r²SCANh predicts that tetragonal InGa<sub>2</sub>PAs<sub>2</sub> (I-4m2) has a calculated band gap of 1.38 eV. hybrid DFT (HSE06) gives trigonal MgCdS<sub>2</sub> (P3m1) (uniaxial [1-100] strain of -2%) a calculated band gap of 2.81 eV. DD-RSH-CAM gives monoclinic LaInSe<sub>3</sub> (P2<sub>1</sub>/m) (constrained to the YInSe<sub>3</sub> lattice) a calculated band gap of 2.74 eV. DFT (LDA) gives tetragonal Cs<sub>2</sub>MgCl<sub>4</sub> (I4/mmm) (constrained to the Cs<sub>2</sub>CdCl<sub>4</sub> lattice) a calculated band gap of 4.66 eV. DFT (PBEsol) predicts that hexagonal MgMoN<sub>2</sub> (P6<sub>3</sub>/mmc) ((11-20) in-plane biaxial strain of +1.6%) has a calculated band gap of 0.78 eV. hybrid DFT (HSE06) gives hexagonal Ti<sub>4</sub>InSiN<sub>2</sub> (P-6m2) a calculated band gap of 0.00 eV. HSE12s predicts that cubic TiCu<sub>3</sub> (Fm-3m) has a calculated band gap of 0.00 eV. rVV10 gives 1T-niobium diselenide (applied [11-20]–[0001] shear of +5.4%) a calculated band gap of 0.00 eV. As measured, unstrained NbSe2 (P63/mmc) has a band gap of 0 eV (a metal, no gap). HSE06+D3(BJ) gives Ti2Pt2S6TeSe (Cm) a calculated band gap of 0.42 eV. M06 predicts that monoclinic Pb<sub>3</sub>HgTe<sub>4</sub> (C2/m) has a calculated band gap of 0.69 eV. hybrid DFT (HSE06) predicts that GaAl4As3Bi2 (R3m) has a calculated band gap of 0.24 eV. HSEsol predicts that tetragonal Ni<sub>5</sub>SiAs (P4/mmm) has a calculated band gap of 0.00 eV.